Calculated properties

TiNbRu2 (space group Cmcm) | PBEsol | cell volume per atom: 14.8 A^3/atom
KCsMg2P2 (space group P4mm) | r2SCAN | cell volume per atom: 27.6 A^3/atom
In3NAs2 (space group P3m1) | revTPSS | cell volume per atom: 23.9 A^3/atom
Ga2Te5 (space group I4/m) | PET-OMAD-S (machine-learned potential) | cell volume per atom: 30.0 A^3/atom
Cu2GaAlSe3S (space group P1) | PET-OMat-S (machine-learned potential) | cell volume per atom: 21.4 A^3/atom
ordered WSi0.75Ge1.25 (space group Imm2), at 5 GPa | HSE06 | cell volume per atom: 14.0 A^3/atom
MgPtCuGa (space group F-43m) | optPBE-vdW | cell volume per atom: 15.1 A^3/atom
ZrWCoSi2 (space group I-4m2), -3% biaxial strain in the (110) plane | HSE06 (remark: doubtful) | cell volume per atom: 14.7 A^3/atom
NbTa2C2 (space group R-3m) | HSE06 | cell volume per atom: 12.7 A^3/atom
Ta3Mo2Rh (space group P4/mmm) | PET-MAD-S 1.6 (machine-learned potential) | cell volume per atom: 16.4 A^3/atom
Nb4N5 (space group I4/m), +0.8% biaxial strain in the (001) plane | PBEsol | cell volume per atom: 11.2 A^3/atom; vs observed: unstrained Nb4N5 (I4/m): volume = 11.28 Å³/atom (diffraction)
Ta5Zr (space group Cmmm) | HSE06 | cell volume per atom: 18.8 A^3/atom
TaRu2Al (space group I-4m2) | LDA | cell volume per atom: 14.2 A^3/atom
Ca2VO3 (space group C2/m) | r2SCAN | cell volume per atom: 12.2 A^3/atom
Mg2Hf2Ti (space group I4/mmm) | mBEEF | cell volume per atom: 20.7 A^3/atom
TlInSe2O6F2 (space group Pm) | r2SCAN | cell volume per atom: 15.6 A^3/atom
orthorhombic SiS2 (space group Ibam), -0.75% uniaxial strain along [010] | optB88-vdW | cell volume per atom: 24.4 A^3/atom; vs observed: unstrained SiS2 (Ibam): volume = 24.65 Å³/atom (diffraction)
RbAcTe2 (space group P63/mmc) | HSE06 | cell volume per atom: 43.9 A^3/atom
Co3IrSb4TeSe3 (space group R3) | PBEsol | cell volume per atom: 18.5 A^3/atom
CdZn2S3 (space group I-4m2), +3% biaxial strain in the (001) plane | PET-MAD-S 1.6 (machine-learned potential) | cell volume per atom: 21.8 A^3/atom
Ti2RuPtGa2 (space group P-6m2) | rVV10 | cell volume per atom: 15.5 A^3/atom
rock-salt InP (space group Fm-3m), -2.25% uniaxial strain along [111] | r²SCAN-L | cell volume per atom: 20.7 A^3/atom; vs observed: unstrained InP (F-43m): volume = 25.27 Å³/atom (diffraction)
In2Al4P3Sb3 (space group P3m1) | rVV10 | cell volume per atom: 27.6 A^3/atom
NiPdAgIn (space group Pmmm) | MACE-MPA-0 (machine-learned potential) | cell volume per atom: 16.1 A^3/atom